CdMoF6 (R-3) (+0.8% biaxial strain in the (0001) plane) was studied in PET-OMat-S (machine-learned potential) (remark: doubtful: it relaxed to a cell whose proportions differ from the given one's by over 8%), where its cell volume per atom equals 17 A^3/atom. tetragonal Pd$_4$MnNi$_4$ (I4/mmm) was studied in SevenNet-0 (machine-learned potential), where its bulk elastic modulus equals 151 GPa. rhombohedral CaHfCl$_6$ (R$\bar{3}$) was studied in r2SCAN, where its bulk elastic modulus equals 19 GPa. tetragonal Pt$_6$CuSb (P4/mmm) (P4/mmm order with 67% unlike pairs) was studied in PBEsol (remark: doubtful), where its DOS within ~0.4 eV of E$_F$ equals 0.745 states/eV per atom and its E − E(Fm$\bar{3}$m ordering) equals -10.61 meV/atom. GaAlSe3 (Cmc21) (+2.4% biaxial strain in the (010) plane) was studied in r²SCAN+D3(BJ), where its cell volume per atom equals 24 A^3/atom. monoclinic ZrRu$_3$Ge$_2$Si$_2$ (Pm) was studied in HSE06, where its calculated E$_g$ equals 0.0 eV. trigonal Ge$_5$SnS$_5$Se (P3m1) was studied in MACE-MPA-0 (machine-learned potential), where its modulus of rigidity (Hill average) equals 16.50 GPa, its E$_{VRH}$ equals 43.09 GPa, its elastic stiffness coefficient c$_{11}$ equals 80.97 GPa, its elastic stiffness coefficient c$_{12}$ equals 28.82 GPa, its elastic stiffness coefficient c$_{13}$ equals 30.04 GPa and its elastic stiffness coefficient c$_{33}$ equals 32.73 GPa. rhombohedral GeSi$_6$C$_3$ (R3m) (at 3 GPa) was studied in SCAN+rVV10 (remark: doubtful: the cell's symmetry or starting geometry may have kept it from a lower structure), where its DOS within ~0.2 eV of E$_F$ equals 0.270 states/eV per atom. monoclinic LaInCdTeSe$_2$ (Pm) was studied in r2SCAN, where its crystallographic density D$_x$ equals 5.296 g/cm3, its average nearest-neighbor distance ⟨d$_{NN}$⟩ equals 2.888 angstrom, its a-axis lattice constant equals 9.195 angstrom, its b-axis lattice constant equals 4.464 angstrom, its c-axis length equals 10.20 angstrom and its conventional-cell β equals 102.7 deg. Within r2SCAN, cubic perovskite CaSnO3 (Pm-3m) is found to have a cell volume per atom of 13 A^3/atom. In experiments on CaSnO3 (Pm-3m), the volume is 10.97 Å³/atom (diffraction). monoclinic Y$_2$ZnSnO$_6$ (C2/m) was studied in r2SCAN, where its ΔH$_f$ equals -2.8 eV atom⁻¹. Within HSE06, monoclinic ordered Mg$_{0.5}$Zn$_{0.25}$Hg$_{0.25}$S$_{0.25}$Se$_{0.75}$ (Pm) (at 2 GPa) is found to have a longest S bond length in the first coordination shell of 2.552 angstrom and a volumetric strain of -3.331 %. Within r2SCAN, trigonal PtGe$_4$ (P3$_1$21) is found to have a bulk elastic modulus of 103 GPa. orthorhombic VFe$_2$Pd$_6$ (Fmmm) (-3% uniaxial strain along [001]) was studied in PBEsol (remark: doubtful), where its magnetization M equals 0.6 Bohr magnetons per atom. orthorhombic VMoNi$_4$ (Pmmn) was studied in HISS, where its calculated E$_g$ equals 0.0 eV. cubic NbNi$_2$ (Fd$\bar{3}$m) was studied in WC (remark: doubtful: it includes the strain energy of another functional's geometry), where its ΔH$_f$ equals -0.2 eV atom⁻¹. B6NP5 (Pmm2) (+3% biaxial strain in the (001) plane, other dimensions held) was studied in HSE06, where its photon energy at which the absorption coefficient reaches 10 μm⁻¹ equals 4.362 eV, its reflectance at 589 nm equals 23.47 %, its n(589 nm) equals 2.879, its imaginary refractive index (589 nm) equals 0.014, its n(193 nm) equals 4.250 and its imaginary refractive index (193 nm) equals 1.644. Within r²SCAN+D3(BJ), cubic tellurium(VI) fluoride (Im$\bar{3}$m) (at 6 GPa) is found to have a cell volume per atom of 14 A^3/atom. trigonal ordered Hg$_{0.375}$Zn$_{0.625}$S$_{0.625}$Se$_{0.375}$ (P3m1) (-0.5% biaxial strain in the (0001) plane) was studied in Stillinger-Weber (force field), where its energy relative to the unstrained structure equals 0.404 meV/atom and its half-trace of the in-plane stress tensor (compression negative) equals -0.570 GPa. Within MACE-MPA-0 (machine-learned potential), cubic W$_3$Sn (Pm$\bar{3}$n) is found to have a modulus of rigidity (Hill average) of 106.3 GPa, an E$_{VRH}$ of 288.3 GPa, an elastic stiffness coefficient c$_{11}$ of 552.1 GPa, an elastic stiffness coefficient c$_{12}$ of 224.8 GPa, an elastic stiffness coefficient c$_{44}$ of 79.09 GPa and a Poisson's ratio from the Hill-averaged bulk and shear moduli of 0.356. trigonal Mg$_2$BeCd$_3$Se$_6$ (P3m1) was studied in r2SCAN, where its effective mass of electrons equals 0.17 m_e. Within SevenNet-l3i5 (machine-learned potential), tetragonal Ir$_8$Ni (I4/mmm) (+2% biaxial strain in the (110) plane) is found to have a cell volume per atom of 14 A^3/atom. An ultrathin sheet of TaMoS$_2$Se$_2$ was studied in BEEF-vdW, where its DOS within ~0.2 eV of E$_F$ equals 0.553 states/eV per atom. Within PBEsol, tetragonal MnRu$_2$Al$_3$ (P4/mmm) (on the lattice of MnFe2Al3) is found to have a magnetization M of 0.3 Bohr magnetons per atom.